First-principles data

At the DFT (r2SCAN) level, Rb$_2$LaGaO$_4$ in #82 shows a theoretical VBM–CBM gap of 3.57 eV. At the DFT (r2SCAN) level, Y$_3$Pt$_7$Si$_4$ in #12 shows a theoretical VBM–CBM gap of 0.00 eV. According to DFT (r2SCAN), CaYRu$_4$ in #216 has a theoretical VBM–CBM gap of 0.00 eV. According to r2SCAN+rVV10, CaI$_2$·4H$_2$O in #14 has a theoretical VBM–CBM gap of 4.43 eV. At the hybrid DFT (HSE06) level, PuHCl$_5$ in #15 shows a theoretical VBM–CBM gap of 2.38 eV. At the hybrid DFT (HSE06) level, TaMoSe$_2$S$_2$ in #187 shows a theoretical VBM–CBM gap of 0.00 eV. At the hybrid DFT (HSE06) level, C$_3$H$_4$CuN$_3$S in #14 shows a theoretical VBM–CBM gap of 3.76 eV. According to hybrid DFT (HSE06), TlAgUS3 in Cmcm has a theoretical VBM–CBM gap of 1.96 eV. At the hybrid DFT (HSE06) level, C$_2$H$_{16}$N$_2$Na$_4$O$_{16}$P$_4$Zn in #2 shows a theoretical VBM–CBM gap of 6.65 eV. According to hybrid DFT (HSE06), Ag$_2$PbIrCl$_8$ in #10 has a theoretical VBM–CBM gap of 0.00 eV. At the hybrid DFT (HSE06) level, BaSrAg2Bi2 in P-3m1 shows a theoretical VBM–CBM gap of 0.00 eV. According to DFT (r2SCAN), BiInGa2S6 in C2/c has a theoretical VBM–CBM gap of 1.75 eV. According to hybrid DFT (HSE06), GdRhO3 in Pnma has a theoretical VBM–CBM gap of 2.49 eV. At the hybrid DFT (HSE06) level, Cs$_2$LiPuI$_6$ in #12 shows a theoretical VBM–CBM gap of 3.12 eV. At the hybrid DFT (HSE06) level, anti-bixbyite Be$_3$N$_2$ shows a theoretical VBM–CBM gap of 4.57 eV. Measurements on Be3N2 (Ia-3) find a band gap of 3.8 eV (film, ellipsometry). At the hybrid DFT (HSE06) level, Rb4Y3PuO8 in R-3m shows a theoretical VBM–CBM gap of 2.06 eV.